When Si substituting for In in InGa3Se4 in P3m1 (1 in 4) is calculated with r2SCAN+D3(BJ) (remark: doubtful), the substitutional energy is 1.76 eV.
When a neutral W vacancy in TaWS3Se in P3m1 (24-atom cell) is calculated with LDA, the near-Fermi-level density of states (DOS, window half-width ≈ 0.4 eV) is 0.611 states/eV per atom.
We ran PBEsol on the (11-20) surface plane of rhombohedral In3Ga2P3As2 in R3m (4.1 Å slab) and found that its valence band maximum below the vacuum level is 5.36 eV.
When In2PN in P-4m2 is calculated with r²SCAN, the G_Hill is 39.06 GPa, the VRH Young's modulus is 102.9 GPa, the ΔH_mix relative to InP (F-43m) and InN (F-43m) is 158.2 meV/atom, the VRH Poisson's ratio is 0.318, the isotropic aggregate V_P is 5.091 km/s and the polycrystalline transverse sound velocity is 2.633 km/s.
We ran HSE06 on delafossite silver indium oxide and found that its calculated min. direct gap is 2.370 eV. Measurements on it find a smallest direct gap of 3.0 eV (3-layer polytype, powder, diffuse reflectance).
When the (10-10) surface of wurtzite AlAs in P63mc (10.4 Å film) is calculated with PBEsol, the electron affinity is 3.90 eV. Experiment gives AlAs (zincblende, F-43m) an electron affinity of 3.5 eV (298 K).
We ran r²SCAN on the (110) surface plane of orthorhombic Ti2CuAl in Pmmm (6.9 Å slab) and found that its average nearest-neighbor distance is 2.658 Å, its film thickness (nucleus to nucleus) is 4.938 Å and its shortest interatomic distance d_min is 2.644 Å.
When the (100) surface plane of orthorhombic LiAgF2 in Pmn21 (9.4 Å slab) is calculated with HSEsol, the electron affinity is 4.61 eV.
We ran PET-OMat-S (machine-learned potential) on neutral interstitial H in FeSi-type PtAl (relative to the pure elements, supercell of 32 atoms) and found that its formation enthalpy is 1.01 eV.
When a neutral Cd antisite on the As site in tetragonal cadmium diarsenide in I4122 (24-atom supercell, As-rich conditions) is calculated with PET-OMAD-S (machine-learned potential), the formation enthalpy is 1.55 eV.
We ran optB86b-vdW on monoclinic TiZrSn2S8 in C2/m and found that its ΔH_mix relative to TiSn3S8 (R-3m) and TiZr3S8 (R-3m) is 30.19 meV/atom.
When the (111) surface plane of cubic NaTh3 in Pm-3m (5.7 Å slab) is calculated with r2SCAN+SOC, the work function is 3.49 eV.
We ran LDA on rhombohedral Li2TaVO6 in R3 and found that its cell length a is 4.983 Å, its lattice constant c is 13.35 Å, its density is 5.930 g cm⁻³, its average nearest-neighbor distance is 1.848 Å and its mean nearest-neighbour (NN) distance of lithium for a coordination number of 3 is 2.009 Å.
When trigonal Tl9Sb2AsS9 in P3m1 is calculated with MACE-MPA-0 (machine-learned potential), the heat of formation is -0.34 eV/atom.
When the (100) surface plane of orthorhombic TiNbB2 in Pmn21 (7.7 Å slab) is calculated with PBE, the near-Fermi-level density of states (DOS, window half-width ≈ 0.2 eV) is 0.598 states/eV per atom.
When the (110) surface plane of tetragonal CsKF2 in P4/mmm (5.7 Å slab) is calculated with PET-MAD-S 1.6+D3(BJ) (machine-learned potential), the surface energy σ is 0.19 J m⁻².
When the (001) surface plane of tetragonal niobium monohydride in I4/mmm (5.9 Å slab) is calculated with PBE, the near-Fermi-level density of states (DOS, window half-width ≈ 0.2 eV) is 0.983 states/eV per atom.
When H at the C position (next to 4 Nb and 2 Ta) in monoclinic TaNb3C4 in C2/m (25% H doping) is calculated with PBEsol, the near-Fermi-level density of states (DOS, window half-width ≈ 0.4 eV) is 0.310 states/eV per atom.
We ran MACE-MPA-0+D3(BJ) (machine-learned potential) on a neutral Se antisite on the W site (site 3 of 4) in trigonal W4S3Se5 in P3m1 (relative to the pure elements, supercell of 36 atoms) and found that its formation enthalpy is 4.22 eV.
When tetragonal InAlN2 in I-42d is calculated with PBE0@PBE, the calculated bandgap energy is 3.13 eV. As measured, Al0.5In0.5N (alloy, wurtzite, P63mc) has an optical gap of 2.56 eV (film, sputtered on sapphire, degenerate n-type 10^20-10^21 cm-3, Burstein-Moss shifted).
We ran LDA on a neutral vacant N site (site 5 of 8) in monoclinic Al3V3N8 in Pm (28 atoms per supercell) (remark: doubtful: the moment doesn't fit the electron count, so bands are partly filled on this k-mesh) and found that its net spin magnetization integrated over the cell is 0.818 Bohr magnetons and its largest local magnetic moment (spin contribution) is 0.473 Bohr magnetons.
When P at the Te position in trigonal WMoSe3Te in P3m1 (1 out of 4) is calculated with PBE+D3(BJ), the cell length a is 3.317 Å, the lattice constant c is 12.84 Å, the doped-site bond distance d_avg, averaged over the 3 nearest neighbours is 2.401 Å and the change in average atomic volume is -2.106 %.
When B at the Si position (site 2 of 5) in monoclinic Si5GeN8 in Cc (1 out of 10) is calculated with r²SCAN, the net spin magnetization integrated over the cell is 1 Bohr magnetons and the largest local magnetic moment (spin contribution) is 0.354 Bohr magnetons.
When Cd2Zn5O7 in R3m is calculated with MACE-MPA-0+D3(BJ) (machine-learned potential), the bulk modulus B_0 is 118 GPa.
We ran Buckingham (force field) on the (001) surface plane of titanium dioxide-II in Pbcn (7.3 Å slab) and found that its surface energy σ is 1.89 J m⁻². Experiment gives TiO2 (rutile, P42/mnm) a mean surface energy of 2.2 J/m² (anhydrous surface).
When cubic nickel disilicide in Fm-3m is calculated with PBE, the bulk modulus B_0 is 141 GPa.
We ran PBEsol on Ir2PdNiSi2Ge2 in Pm and found that its mean nearest-neighbour (NN) distance of silicon for a coordination number of 8 is 2.565 Å and its mean nearest-neighbour (NN) distance of germanium for a coordination number of 8 is 2.569 Å.
We ran HSE06@PBE on the (11-20) surface plane of rhombohedral AlBN2 in R3m (7.2 Å slab) and found that its valence band maximum below the vacuum level is 5.76 eV.
We ran PBEsol on the (10-10) surface plane of trigonal Al2Cu in P-3m1 (9.8 Å slab) and found that its average nearest-neighbor distance is 2.484 Å, its film thickness (nucleus to nucleus) is 8.668 Å and its shortest interatomic distance d_min is 2.455 Å.
We ran WC on a sheet of ScBiSb2Se2Te4 (remark: doubtful: it includes the strain energy of another functional's geometry) and found that its mixing enthalpy ΔH_mix with respect to BiSbSeTe2 and ScSbSeTe2 in the same 2D structure is 5.504 meV/atom.
We ran LDA on Cl at the O position (site 3 of 3) in orthorhombic tantalum pentoxide in Cmmm (+1.5% (001) epitaxial strain, dopant fraction 1/20) (remark: doubtful) and found that its net spin magnetization integrated over the cell is 0.007 Bohr magnetons and its largest local magnetic moment (spin contribution) is 0.001 Bohr magnetons.
When a neutral vacant Ge site (site 2 of 2) in monoclinic Ge3SiO8 in P2/m (relative to the pure elements, supercell of 48 atoms) is calculated with PBEsol (remark: doubtful: it includes the strain energy of another functional's geometry), the formation enthalpy is 11.63 eV.